According to DFT (r2SCAN), HgZn4Se2Te3 in R3m, No. 160 (under uniaxial strain of -2.4% in the [11-20] direction) has a lattice constant c of 52.77 Å, a density of 6.122 g/cm³, a mean distance to the nearest neighbour of 2.569 Å, a shortest distance from Se to its first shell of neighbours of 2.461 Å, a longest distance from Se to its first shell of neighbours of 2.636 Å and a mean transverse strain of 0.691 %. According to DFT (r2SCAN), InGeGaTe3 in I4mm, No. 107 ((100)-plane biaxial strain: -1%) has a lattice constant c of 18.93 Å, a density of 6.367 g/cm³, a mean distance to the nearest neighbour of 2.865 Å, a shortest distance from Ge to its first shell of neighbours of 2.753 Å, a longest distance from Ge to its first shell of neighbours of 2.976 Å and a strain normal to the (100) plane of 0.714 %. At the hybrid DFT (HSE06) level, NiPtF6 in R-3, No. 148 ((10-10)-plane biaxial strain: +1.5%) shows a lattice constant c of 13.82 Å, a density of 5.969 g/cm³, a mean distance to the nearest neighbour of 1.944 Å, a shortest distance from Pt to its first shell of neighbours of 1.934 Å, a longest distance from Pt to its first shell of neighbours of 1.936 Å and a strain normal to the (10-10) plane of -1.102 %. Measurements on unstrained NiPtF6 (LiSbF6 type, R-3) find a density of 6.35 g/cm³ (powder). Measurements on unstrained NiPtF6 (R-3) find c = 13.756 Å (single crystal, X-ray diffraction). At the DFT (r2SCAN) level, RbCrF6 in R-3, No. 148 shows a lattice constant c of 7.441 Å, a density of 3.493 g/cm³, a mean distance to the nearest neighbour of 1.915 Å, a shortest distance from F to its first shell of neighbours of 1.769 Å and a longest distance from F to its first shell of neighbours of 1.769 Å. According to DFT (r2SCAN), Al4PAs2Sb in I-42m, No. 121 (under uniaxial strain of +1% in the [100] direction) has a lattice constant c of 11.42 Å, a density of 3.579 g/cm³, a mean distance to the nearest neighbour of 2.440 Å, a shortest distance from P to its first shell of neighbours of 2.386 Å, a longest distance from P to its first shell of neighbours of 2.386 Å and a mean transverse strain of -0.318 %. At the hybrid DFT (HSE06) level, silver aluminum sulfide in P3m1, No. 156 ((10-10)-plane biaxial strain: +0.5%) shows a lattice constant c of 6.892 Å, a density of 4.463 g/cm³, a mean distance to the nearest neighbour of 2.412 Å, a shortest distance from S to its first shell of neighbours of 2.376 Å, a longest distance from S to its first shell of neighbours of 2.751 Å and a strain normal to the (10-10) plane of -0.361 %. In experiments on unstrained AgAlS2 (chalcopyrite, I-42d), the density is 3.94 g/cm³. In experiments on unstrained AgAlS2 (P3m1), a = 3.5, c = 6.84 Å (diffraction). At the DFT-PBEsol level, titanium dioxide in Pmmn, No. 59 (remark: doubtful) shows a lattice constant c of 6.268 Å and a mean distance from the Ti site to its 7 nearest neighbours of 2.130 Å. At the DFT (r2SCAN) level, SiGe in R-3m (+3% biaxial strain in the (11-20) plane) shows a lattice constant c of 39.63 Å, a density of 3.723 g/cm³, a mean distance to the nearest neighbour of 2.426 Å, a shortest distance from Ge to its first shell of neighbours of 2.445 Å, a longest distance from Ge to its first shell of neighbours of 2.511 Å and a strain normal to the (11-20) plane of -1.109 %. According to DFT-PBEsol, sodium gallate in R-3m, No. 166 (remark: doubtful) has a lattice constant c of 18.70 Å. According to DFT (r2SCAN), hexagonal FeGe in P6/mmm (+3% biaxial strain in the (10-10) plane) has a lattice constant c of 4.233 Å, a density of 6.911 g/cm³, a mean distance to the nearest neighbour of 2.511 Å, a shortest distance from Ge to its first shell of neighbours of 2.487 Å, a longest distance from Ge to its first shell of neighbours of 2.571 Å and a strain normal to the (10-10) plane of -1.358 %. As measured, unstrained FeGe (hexagonal, P6/mmm) has c = 4.055 Å (X-ray diffraction). According to DFT-PBEsol, Y2Fe4SiGe3 in Amm2 (remark: doubtful) has a lattice constant c of 9.781 Å. At the DFT (r2SCAN) level, barium triselenide in P-421m, No. 113 (under uniaxial strain of +2.4% in the [100] direction) shows a lattice constant c of 4.267 Å, a density of 5.321 g/cm³, a mean distance to the nearest neighbour of 2.628 Å, a shortest distance from Se to its first shell of neighbours of 2.383 Å, a longest distance from Se to its first shell of neighbours of 2.383 Å and a mean transverse strain of -0.793 %. As measured, unstrained BaSe3 (BaS3 type, P-421m) has a density of 5.52 g/cm³ (X-ray powder diffraction). As measured, unstrained BaSe3 (P-421m) has a = 7.28, c = 4.25 Å (powder, Guinier X-ray diffraction). According to DFT (r2SCAN), BaCdAu2Ga in I-4m2, No. 119 (remark: doubtful: two programs disagree under PBEsol) has a lattice constant c of 11.83 Å. At the DFT-PBEsol level, LaAuZn2Ga in F222, No. 22 shows a lattice constant c of 10.41 Å, a density of 9.109 g/cm³, a mean distance to the nearest neighbour of 2.657 Å and a mean distance from Ga to its 4 nearest neighbours of 2.576 Å. At the DFT (r2SCAN) level, Fr2AsOClF4 in I4mm, No. 107 (remark: doubtful: two programs disagree under PBEsol) shows a lattice constant c of 9.127 Å, a mean distance from F to its nearest neighbour of 1.807 Å and a mean distance from Cl to its nearest neighbour of 2.431 Å. At the DFT (r2SCAN) level, In3O2 in R-3m, No. 166 (remark: doubtful: two programs disagree under PBEsol) shows a lattice constant c of 28.89 Å.